Simulation summary

formula  space group  system  experimental value  theory  volume [Å³/atom]
SnSb2Se2Te2  R-3m, rhombohedral  biaxially strained by -0.8% in the (0001) plane  -  DFT-LDA  27.2
ReCoNiAl  P4mm  -  -  SevenNet-l3i5 (machine-learned potential)  12.4
Zn2AsI  R3m, rhombohedral  -  -  DFT (PBEsol)  26.8
ordered Mg0.25Zn0.75O  Pm, monoclinic  -  -  DFT (PBEsol)  11.8
BaSrZn2O2S2  Amm2  -1.5% biaxial strain in the (001) plane  -  DFT (PBEsol)  17.7
ordered Ga0.25Al0.75Sb0.5As0.5  Pm, monoclinic  -  -  DFT (PBEsol)  25.9
NbOsO4  Cmmm, orthorhombic  -  -  MACE-MPA-0 (machine-learned potential)  11.6
WMoC  Pna2_1, orthorhombic  -  -  DFT (PBE)  12.5
ordered Cd0.5Zn0.5Te  Pmm2, orthorhombic  biaxially strained by +1.5% in the (001) plane  -  DFT (PBE)  33.2
K2Na2OCl2  I4/mmm  -  -  SevenNet-l3i5 (machine-learned potential)  28.0
ordered InTe0.5Se0.5  Cm, monoclinic  biaxially strained by -2.4% in the (001) plane  -  PBE+D3(BJ)  31.4
beta-GaAlO3  C2/m, monoclinic  biaxially strained by +1.2% in the (010) plane  -  PET-MAD-S 1.6 (machine-learned potential)  10.0
MoReS3Te  P3m1, trigonal  P = 2 GPa  -  PBE+D3(BJ)  18.3
AgAl  Pmmn, orthorhombic  -  AgAl (R-3m): volume = 17.18 Å³/atom (diffraction)  RPBE  17.3
TaTiRu2Rh2Co2  Pmmm  -2.4% biaxial strain in the (001) plane  -  PET-OMAD-S (machine-learned potential)  12.8
In6P3As2Sb  P-4m2, tetragonal  -  -  DFT (PBEsol)  27.6